r2SCAN run on Sc3Cu4Ge2 [P-62m], no spin finished: volume = 15.8 Å^3/atom
r2SCAN run on CaNiSn [#109] finished: volume = 23.4 Å^3/atom
r2SCAN run on ZrPtSi [#186] finished: volume = 17.2 Å^3/atom [experiment: ZrPtSi (Pnma): volume = 16.17 Å³/atom (295 K, diffraction)]
r2SCAN run on NaUOsO6 [#163] finished: volume = 12.4 Å^3/atom
r2SCAN+U run on Li4Mn5O9 [#12] finished: volume = 9.2 Å^3/atom
r2SCAN run on Pd2PbSn3 [#115] finished: volume = 23.4 Å^3/atom
r2SCAN run on Gd2Mg3Tl3 [#69] finished: volume = 25.1 Å^3/atom
r2SCAN run on ScRh2Al [P63/mmc] finished: volume = 16.2 Å^3/atom
r2SCAN+rVV10 run on Zr4P3 [#166] finished: volume = 19.8 Å^3/atom
r2SCAN+rVV10 run on Ta8W3Re5S2 [#99] finished: volume = 16.4 Å^3/atom
PBE run on LaGdFeC2 [Pnma] finished: volume = 16.6 Å^3/atom
PBE run on TaCoGe [#62] finished: volume = 14.1 Å^3/atom